First-principles data

PBEsol+DMFT run on V2Sn3S6Se4 (P3m1) finished: maximum long-time d-shell magnetic moment in the paramagnetic phase = 1.079 μ_B, largest instantaneous d-electron local moment = 1.996 μ_B, quasiparticle mass enhancement factor m*/mb = 2.008
SCAN+rVV10 run on rock salt indium(II) selenide (Fm-3m) finished: atomic volume = 24.9 Å³/atom
DFT-PBEsol run on Fe3B (I-42m), -3% biaxial strain in the (001) plane finished: N(E) within ~0.4 eV of EF = 1.044 states/eV per atom, electron spin polarization in an energy window around EF = 6.50 %, largest atomic spin magnetic moment = 1.708 μ_B, E_strained − E_unstrained = 26.11 meV atom⁻¹, avg. in-plane stress (+ = tension) = -15.53 GPa
DFT (LDA) run on Ca2Ni3CuSiGe (P3m1) finished: atomic volume = 16.5 Å³/atom
PET-MAD-S 1.6 (machine-learned potential) run on Cr5B3 (I4/mcm), shear strain of +2.25% between the [001] and [100] directions finished: E_strained − E_unstrained = 2.844 meV atom⁻¹, shear stress = 4.511 GPa
hybrid DFT (HSE06) run on La3Se4 (R-3m) finished: N(E) within ~0.2 eV of EF = 0.268 states/eV per atom
DFT-PBEsol run on alpha-iron sesquioxide (R-3c), at p = 2.5 GPa finished: magnetization M = 0.40 μ_B/atom; vs measured: Fe2O3 (α (hematite), R-3c) at ambient pressure: saturation moment per atom = 0.002 μB (in a saturating field, along perpendicular to [111], weak ferromagnetic moment of canted antiferromagnet)
PET-OMat-S+D3(BJ) (machine-learned potential) run on SrAsH (R3m), -0.75% biaxial strain in the (0001) plane finished: E_strained − E_unstrained = 0.468 meV atom⁻¹, avg. in-plane stress (+ = tension) = -0.497 GPa
SCAN+rVV10 run on Y2Pt10Cd3Ga (Amm2) (remark: doubtful: it includes the strain energy of another functional's geometry) finished: formation enthalpy = -0.71 eV per atom
rev-vdW-DF2 run on In3GaTeSe3 (Cm) finished: total energy minus that of the Pm configuration in which 39% of pairs are unlike = 1.805 meV atom⁻¹
MACE-MPA-0 (machine-learned potential) run on SrCoMgGa2 (P4/mmm) finished: atomic volume = 21.3 Å³/atom
hybrid DFT (HSE06) run on KNaSrCaI6 (R3), under uniaxial strain of -1% in the [11-20] direction finished: calculated electronic band gap = 5.23 eV
DFT (r2SCAN) run on Ag4InGaB2S8 (C2) finished: hole effective mass mh* harmonically averaged over directions = 0.948 m0
hybrid DFT (HSE06) run on SrGeN2O8 (C2/m) (remark: doubtful: it includes the strain energy of another functional's geometry) finished: formation enthalpy = -0.80 eV per atom
DFT (r2SCAN) run on Ba2Au3Pb4As (P-4m2) finished: density = 10.11 g/cm3, average nearest-neighbor distance = 3.007 Å, length of lattice vector a = 5.137 Å, c-axis lattice parameter = 11.01 Å, mean first-shell distance at the Pb site = 2.892 Å
DFT (LDA) run on Ag7Cu (Fm-3m) finished: bulk modulus B0 = 144 GPa
optB86b-vdW run on dipalladium silicide (Pd2Si) (Fm-3m) (remark: without LO-TO splitting) finished: highest-frequency Γ mode without LO–TO splitting = 316 cm⁻¹
GFN1-xTB (tight binding) run on Ga2AlAs3 (I-4m2), (001) in-plane biaxial strain of -2.4% finished: atomic volume = 22.7 Å³/atom
rev-vdW-DF2 run on InGaSSe2 (P3m1), on the lattice of InSbSSe2 finished: N(E) within ~0.2 eV of EF = 0.329 states/eV per atom
DFT-PBEsol run on Pt3PdNi4 (Pmm2) finished: formation enthalpy = -0.01 eV per atom
MACE-MPA-0 (machine-learned potential) run on BaAg4Se3 (Cmcm) (remark: without LO-TO splitting) finished: highest-frequency Γ mode without LO–TO splitting = 172 cm⁻¹
DFT (LDA) run on indium sesquioxide (In2O3) (Pbcn), shear strain of +3.6% between the [001] and [010] directions (remark: doubtful) finished: hole effective mass mh* harmonically averaged over directions = 2.010 m0
DFT (r2SCAN) run on Ta2MnCuPt12 (I4/mmm), (001) in-plane biaxial strain of -0.5% finished: magnetization M = 0.30 μ_B/atom
HSE06+D3 run on C4H3FeO4P (Cc) finished: atomic volume = 13.9 Å³/atom; vs measured: volume = 14.06 Å³/atom (123 K, diffraction)